Crystal & Space group & System & measured & Functional & Calculated direct gap Eg,dir [eV] \\
\hline
AlSiS & No. 166 & -0.75% (0001) biaxial strain & - & HSE06+D3(BJ) & 2.272 \\
Zn3SSeTe & No. 8 & - & - & HSE06 & 2.055 \\
Al3AsSb2 & No. 156 & -0.8% (0001) biaxial strain & - & WC & 0.400 \\
InSe & No. 12 & ε_biax = +1.5% in the (100) plane, all other strains zero & unstrained InSe (rhombohedral, R3m): smallest direct gap 1.35 eV & HSE06+D3 & 2.118 \\
Li3VO4 & No. 121 & - & Li3VO4 (Pmn21): optical gap 3.87 eV (single crystal, UV-visible transmission edge) & GAM & 3.890 \\
RbNa2P & No. 225 & - & - & DD-RSH-CAM & 1.652 \\
Li3Cl2At & No. 44 & ε_biax = +2.4% in the (001) plane, all other strains zero & - & HSE06 & 4.204 \\
ordered In0.25Al0.75Sb & No. 160 & - & - & HSE06 & 1.439 \\
VRhGe & No. 216 & - & - & PBE0-1/3 & 2.926 \\
Ga6P2As3Sb & No. 115 & +2% (001) biaxial strain & - & GGA-PBEsol & 0.378 \\
Al4PAsSb2 & No. 38 & fixed Ga4PAsSb2 cell & - & HSE06 & 1.290 \\
CdHg2ZnS4 & No. 8 & - & - & DD-r2SCANH & 1.490 \\
K2PbSnAs2 & P3m1 & - & - & HSE06 & 0.710 \\
Rb2TaSI5 & No. 107 & - & - & RS-DDH & 2.576 \\
MgZn2In2O6 & No. 160 & -1% (11-20) biaxial strain & - & HSE06 & 2.728 \\
BaCaIn2Al2Te8 & No. 89 & -1% (001) biaxial strain & - & DD-PBE0+SOC & 1.416 \\